First-principles data

Calculations on B2 TiOs with PET-OMat-S (machine-learned potential) yield a V/N of 14.8 Å³/atom. In the lab, TiOs (Pm-3m) shows a volume of 14.61 Å³/atom (diffraction).
With PBEsol, we obtain for w-aluminum nitride a V/N of 10.5 Å³/atom. Experimentally, AlN (P63mc) has a volume of 10.43 Å³/atom (diffraction).
Calculations on Ir2PtRuSi4 in Pm, no. 6 with SevenNet-l3i5 (machine-learned potential) yield a V/N of 14.4 Å³/atom.
Calculations on Ba4PdO6 in R-3c, no. 167 with LAK yield a V/N of 18.1 Å³/atom.
Calculations on TlAg3Se2 in C2/m with r²SCAN yield a V/N of 23.9 Å³/atom.
With LDA, we obtain for BiGa2N3 in P3m1 a V/N of 13.7 Å³/atom.
With LDA, we obtain for Mo2SeTe3 in P3m1, no. 156 a V/N of 23.4 Å³/atom.
Calculations on HfZrH4 in P4/mmm, no. 123 with r²SCAN (remark: doubtful: the cells may differ in a second way, such as a distortion that only some of them made, so their differences needn't come from the stated change) yield a V/N of 8.9 Å³/atom.
Calculations on Mg14AgSb in P-6m2, no. 187 (+2% uniaxial strain along [0001]) with SevenNet-l3i5 (machine-learned potential) yield a V/N of 22.5 Å³/atom.
With PET-OMAD-S (machine-learned potential), we obtain for PbGe2C in P-6m2, no. 187 a V/N of 20.6 Å³/atom.
With SevenNet-0 (machine-learned potential), we obtain for Al4As3Sb in R3m, no. 160 (at 2 GPa) a V/N of 24.3 Å³/atom.
Calculations on W2S3Se in Cm with GFN1-xTB (tight binding) yield a V/N of 17.4 Å³/atom.
Calculations on Ti3Nb3C4 in P-3m1 (at 10 GPa) with r²SCAN yield a V/N of 12.2 Å³/atom.
With PBEsol, we obtain for In3BN4 in P3m1, no. 156 a V/N of 13.1 Å³/atom.
Calculations on GeSiCSn in R3m, no. 160 with PET-OMAD-S (machine-learned potential) yield a V/N of 18.3 Å³/atom.
With PET-OMat-S (machine-learned potential), we obtain for CoCu2Al in Immm, no. 71 (-0.75% biaxial strain in the (001) plane) a V/N of 11.8 Å³/atom.